compound; symmetry; system; functional; result; experiment
CdSbS₂Cl; #62; -; DFT-PBE; "lattice constant a 9.682 Å; lattice constant b 3.958 Å; lattice constant c 12.82 Å; density 4.513 g/cm³; mean distance to the nearest neighbour 2.577 Å; mean distance from Cd to its 6 nearest neighbours 2.721 Å"; a = 9.585, b = 3.991, c = 12.443 Å (293 K, diffraction, on the paper's own axes)
SnPtSe4; Imma; -; DFT-r2SCAN; "lattice constant a 7.510 Å; lattice constant b 7.706 Å; lattice constant c 10.62 Å"; -
TaAl; #123; -; DFT-PBE; "lattice constant a 2.833 Å; lattice constant c 4.189 Å"; -
In₅GaAs₅Sb; #156; -; DFT-PBEsol; "lattice constant a 4.293 Å; lattice constant c 21.28 Å"; -
MgZnTe2; R3m; -; DFT-r2SCAN; "lattice constant a 4.436 Å; lattice constant c 43.81 Å"; -
SnWO5; Pmma; -; rev-vdW-DF2; "lattice constant a 3.873 Å; lattice constant b 3.721 Å"; -
ordered Hf₀.₅Ti₀.₅Si; -; (010)-cut slab, with a thickness of about 10 Å, orientation given in the ordered crystal's own axes; DFT-PBE; "lattice constant a 3.720 Å; lattice constant b 6.752 Å; mean distance to the nearest neighbour 2.519 Å; height between the outermost atoms 9.358 Å"; -
InGaSSe; #187; -; PBE+D3(BJ); "lattice constant a 3.808 Å; lattice constant c 15.99 Å"; -
ordered GaSe₀.₅S₀.₅; #156; -; PBE+D3(BJ); "lattice constant a 3.695 Å; lattice constant c 31.26 Å"; -
GaAl5As2P4; Cm; Se substituting for P (site 2 of 4), 1 in 12; DFT-PBE; "lattice constant a 13.45 Å; lattice constant b 3.660 Å; lattice constant c 8.750 Å; mean distance from the doped site to its 6 nearest neighbours 2.715 Å; change in volume per atom 0.957 %"; -
TaP; P-6m2; Mo substituting for Ta, under -1.2% of biaxial strain in the (0001) plane, 1 in 18; DFT-PBE; "lattice constant a 3.281 Å; lattice constant c 3.352 Å; mean distance from the doped site to its 6 nearest neighbours 2.506 Å; change in volume per atom -0.441 %"; -
disodium peroxide; #189; -; DFT-PBE; "lattice constant a 6.279 Å; lattice constant c 4.508 Å"; a = 6.22, c = 4.47 Å (diffraction)
Ga₂InSb₃; #156; -; DFT-PBEsol; "lattice constant a 4.424 Å; lattice constant c 10.84 Å"; -
platinum(IV) selenide; -; Te_{Se} in a sheet, substitution level 1/24; DFT-PBEsol; "lattice constant a 3.709 Å; height between the outermost atoms 2.825 Å; mean distance from the doped site to its 3 nearest neighbours 2.627 Å; change in area per atom 0.559 %"; -
YIn₃; -; (111)-cut slab, roughly 11 angstroms thick; DFT-PBE; "lattice constant a 6.582 Å; mean distance to the nearest neighbour 3.218 Å; height between the outermost atoms 8.405 Å"; -
carborundum; #166; As_{Si}, substitution level 1/14; DFT-PBE; "lattice constant a 3.096 Å; lattice constant c 16.10 Å; mean distance from the doped site to its 3 nearest neighbours 1.995 Å; change in volume per atom 0.415 %"; -
NiSi3P4; I-42m; As substituting for Si (site 2 of 2), 1 in 12; DFT-r2SCAN; "lattice constant a 5.185 Å; lattice constant c 10.35 Å; mean distance from the doped site to its 4 nearest neighbours 2.360 Å; change in volume per atom 0.789 %"; -
Na₃Cl₂I; #164; Se_{I}, biaxially strained by +2.4% in the ordered crystal's own (0001) plane, 1 out of 4; DFT-PBE; "lattice constant a 4.328 Å; lattice constant c 10.11 Å; mean distance from the doped site to its 6 nearest neighbours 3.088 Å; change in volume per atom -0.304 %"; -
In₄TeSe₂S; #156; Sb_{Se} (site 2 of 2), substitution level 1/8; PBE+D3(BJ); "lattice constant a 4.120 Å; lattice constant c 16.39 Å; mean distance from the doped site to its 3 nearest neighbours 2.773 Å; change in volume per atom 0.739 %"; -
rock-salt CaTe; Fm-3m; -; DFT-PBEsol; "lattice constant a 6.298 Å; density 4.459 g/cm³; mean distance to the nearest neighbour 3.149 Å; shortest distance between two atoms 3.149 Å"; a = 6.358 Å (cubic), density 4.33 g/cm³ (B1)
rock-salt scandium mononitride; #225; -; DFT-PBEsol; "lattice constant a 4.473 Å; density 4.377 g/cm³; mean distance to the nearest neighbour 2.236 Å; shortest distance between two atoms 2.236 Å"; a = 4.5 Å (rock salt), density 4.21 g/cm³ (B1)
ZrSnTe₄; #10; -; PBE+D3(BJ); "lattice constant a 6.346 Å; lattice constant b 3.921 Å; lattice constant c 7.351 Å; density 6.540 g/cm³; mean distance to the nearest neighbour 2.904 Å; β of the conventional cell 90.64 °"; -
monoclinic tungsten diphosphide; -; -; DFT-PBEsol; "lattice constant a 8.466 Å; lattice constant b 3.151 Å; lattice constant c 7.455 Å; density 9.407 g/cm³; mean distance to the nearest neighbour 2.381 Å; β of the conventional cell 119.2 °"; a = 8.49, b = 3.162, c = 7.456 Å (alpha, monoclinic OsGe2-type, single crystal, single-crystal X-ray diffraction, on the paper's own axes), density 9.3 g/cm³ (α)
GeSi7; R3; As substituting for Si (site 1 of 3), under -1.5% of biaxial strain in the (0001) plane ({111} on the underlying cubic axes), 1 in 28; DFT-PBEsol; "lattice constant a 9.270 Å; lattice constant c 5.815 Å; mean distance from the doped site to its 4 nearest neighbours 2.435 Å; change in volume per atom 0.230 %"; -